First-principles data

* δ-hafnium nitride: CHGNet 0.3.0 (machine-learned potential) cell volume per atom 11.6 A^3/atom [experimental value: volume = 11.53 Å³/atom (diffraction)]
* InSc2YN4 (R3m, No. 160), neutral Sc vacancy (site 1 of 2), 32-atom cell: PBEsol (remark: doubtful) net spin magnetization integrated over the cell 0.239 μB, largest atomic spin magnetic moment 0.036 μB
* Sn6CuAu5 (R-3, No. 148), neutral N at an interstitial site, 24-atom cell: r2SCAN maximum atomic displacement in the host lattice 0.470 Å
* Ga2NP (P3m1, No. 156), (11-20) surface plane, 7.0 Å film: PBEsol CBM depth below vacuum 4.24 eV
* B1 vanadium carbide, P dopant on a C site, 1 in 16: PBEsol density of states within about 0.4 eV of the Fermi energy 0.504 states/eV per atom
* SiGeO4 (P21, No. 4): PBEsol a-axis length 4.967 Å, b 8.466 Å, c-axis lattice parameter 5.097 Å, D_calc 2.922 g cm⁻³, average nearest-neighbour interatomic distance 1.651 Å, β (conventional cell) 119.2 degrees
* T2-phase sodium niobate: PBEsol cell volume per atom 11.8 A^3/atom [experimental value: NaNbO3 (Pbcm): volume = 11.92 Å³/atom (diffraction)]
* FeB-type HfSi (Pnma), (100) surface, 13.7 Å film: PBEsol surface energy 2.70 J/m²
* Heusler Ni2MnSn (Fm-3m), (110) surface, 4.2 Å film: PBEsol average nearest-neighbour interatomic distance 2.479 Å, slab thickness between the outermost nuclei 2.628 Å, separation of the closest pair of atoms 2.437 Å
* tetragonal germania, neutral Li at an interstitial site, 24-atom cell, Ge-rich: PET-OMat-S (machine-learned potential) ΔEf -0.31 eV
* NbBiCs4Br4Cl8 (C2/m, No. 12): PBE E_f -1.56 eV/atom
* Bi3Ga2In (I-4m2, No. 119): PET-OMat-S (machine-learned potential) frequency of the lowest Γ-point optical mode (negative values denote imaginary frequencies) 22.22 cm^-1
* cotunnite-type zirconium dioxide: r2SCAN+D3(BJ)-ATM cell volume per atom 10.1 A^3/atom [experimental value: ZrO2 (P21/c): volume = 11.74 Å³/atom (diffraction)]
* HgZnSTe (R3m), neutral Hg-on-S antisite, 28-atom cell: HSEsol computed largest gap near EF 1.013 eV, computed energy separation between the highest filled and lowest empty states 0.051 eV
* Al2GaN3 (P-3m1, No. 164), neutral Al-on-N antisite (next to 6 Al), 24-atom cell: PBEsol (remark: doubtful: the moment doesn't fit the electron count, so bands are partly filled on this k-mesh) net spin magnetization integrated over the cell 0.625 μB, largest atomic spin magnetic moment 0.092 μB
* BiSbSTe2 (R3m, No. 160), 2D slab, 3 layers: PBE+D3(BJ) computed band-gap energy 0.38 eV